Calculated properties

Be$_2$Si$_2$C$_3$ in P4$_2$/nmc / r²SCAN / atomic volume: 8.8 Å^3/atom
AlTi4Si2N8 in R3m / r²SCAN / atomic volume: 10.0 Å^3/atom
HfSBr in R3m / r2SCAN+rVV10 / atomic volume: 23.2 Å^3/atom
BiGeSe3 in R3m / r2SCAN+rVV10 / atomic volume: 25.4 Å^3/atom
K3PdAu5 in P-3m1 / r²SCAN / atomic volume: 22.0 Å^3/atom
NaLi$_2$P in Fm$\bar{3}$m / r2SCAN+rVV10 / atomic volume: 14.9 Å^3/atom
NiAs-type NiTe in P63/mmc / r2SCAN+rVV10 / atomic volume: 18.0 Å^3/atom; vs observed: volume 18.45 Å³/atom (diffraction)
Zr$_2$GaC MAX phase / r²SCAN / atomic volume: 17.0 Å^3/atom